formula; symmetry; system; method; remark; result; expt.
NbRu3O8; C2/m; at 5 GPa; r2SCAN meta-GGA; -; electronic DOS in a window of about ±0.4 eV centered on the Fermi energy 0.648 states/eV per atom; -
WO2; Pbca; -; WC; -; electronic DOS in a window of about ±0.4 eV centered on the Fermi energy 0.351 states/eV per atom; -
La2NiSb; No. 62; -; DFT-LDA; doubtful: it includes the strain energy of another functional's geometry; formation enthalpy -0.8 eV/atom; -
InAsS2; No. 166; -; MACE-MPA-0 (machine-learned potential); -; atomic volume 24 Å^3/atom; -
CoPt3Ti3Al; C222; -; r2SCAN meta-GGA; doubtful: it includes the strain energy of another functional's geometry; formation enthalpy -0.8 eV/atom; -
CuHgInTe3; No. 8; -; M06-SX; -; theoretical minimum direct band gap 0.717 eV; -
Ba2Al2O5; P4/mmm; at 20 GPa; HSE06 hybrid DFT; -; "unit cell dimension a 3.696 Å; cell length c 7.794 Å; density 6.373 g/cm3; mean NN distance 1.999 Å"; -
Mn2IrO4; Imma; Imma order with 62% unlike pairs; r2SCAN meta-GGA; not the ground state; formation enthalpy -1.3 eV/atom; -
ZrTaSTe3; P3m1; -; r2SCAN+D3(BJ); -; electronic DOS in a window of about ±0.2 eV centered on the Fermi energy 0.611 states/eV per atom; -
Bi2SO5; P1; -; SevenNet-l3i5 (machine-learned potential); -; "isotropic shear modulus μ (Hill approximation) 27.08 GPa; isotropic Young's modulus in the Voigt–Reuss–Hill (VRH) scheme 66.03 GPa; VRH Poisson's ratio 0.219; longitudinal wave velocity of the polycrystalline aggregate 3.204 km/s; shear sound speed (polycrystalline) 1.922 km/s; θD^el 256.6 K"; -
ScCu2GeP; No. 107; -; r2SCAN meta-GGA; -; formation enthalpy -0.5 eV/atom; -
Cu2ZnZrS4; No. 31; -; PET-OMat-S+D3(BJ) (machine-learned potential); -; "isotropic shear modulus μ (Hill approximation) 15.59 GPa; isotropic Young's modulus in the Voigt–Reuss–Hill (VRH) scheme 43.94 GPa; VRH Poisson's ratio 0.409; longitudinal wave velocity of the polycrystalline aggregate 4.802 km/s; shear sound speed (polycrystalline) 1.883 km/s; θD^el 236.3 K"; -
Y6HgIn5; No. 65; -; GGA-PBEsol; -; electronic DOS in a window of about ±0.4 eV centered on the Fermi energy 0.620 states/eV per atom; -
LaZnAl; P63mc; +3.38% shear strain between [11-20] and [1-100]; r2SCAN meta-GGA; -; "mean NN distance 2.814 Å; shortest Zn–X distance (X in the first shell) 2.661 Å; longest Zn bond length in the first coordination shell 2.758 Å"; -
NiCu3Al3; No. 160; -; PET-OMat-S (machine-learned potential); -; "isotropic shear modulus μ (Hill approximation) 42.21 GPa; isotropic Young's modulus in the Voigt–Reuss–Hill (VRH) scheme 113.3 GPa; elastic stiffness constant C11 174.9 GPa; elastic stiffness constant C12 100.9 GPa; elastic stiffness constant C13 67.91 GPa; elastic stiffness constant C33 260.7 GPa"; -
CdMnTe2; No. 8; -; HSE06 hybrid DFT; -; theoretical bandgap 2.1 eV; CdMnTe2 (alloy, F-43m): band gap = 2.1 eV (293 K, optical absorption edge)
SrAuCdGe2; No. 119; -; GGA-PBEsol; -; atomic volume 22 Å^3/atom; -
La2Pd4Al3Si; No. 115; -; PET-OMat-S (machine-learned potential); -; atomic volume 20 Å^3/atom; -
KSrCO3F; No. 187; biaxial ε∥ = -2%, (0001) plane; GGA-PBEsol; -; static εr 10; -
Zr2CrMnCo2; No. 63; biaxial ε∥ = +1.5%, (100) plane; HSEsol; -; theoretical bandgap 0.0 eV; -
platinum(IV) oxide; -; two-dimensional crystal, constrained to the SnO2 lattice; HSE06@PBE; -; theoretical bandgap 2.9 eV; -
AgCdSbSe2; No. 11; -; MS-PBEl; -; theoretical minimum direct band gap 0.536 eV; -
La2Cu2O5; No. 55; biaxial ε∥ = -1.2%, (001) plane; r2SCAN meta-GGA; -; atomic volume 12 Å^3/atom; unstrained La2Cu2O5 (Pbam): volume = 12.53 Å³/atom (diffraction)
Ti3Te4; No. 12; -; GGA-PBEsol; -; electronic DOS in a window of about ±0.2 eV centered on the Fermi energy 0.825 states/eV per atom; -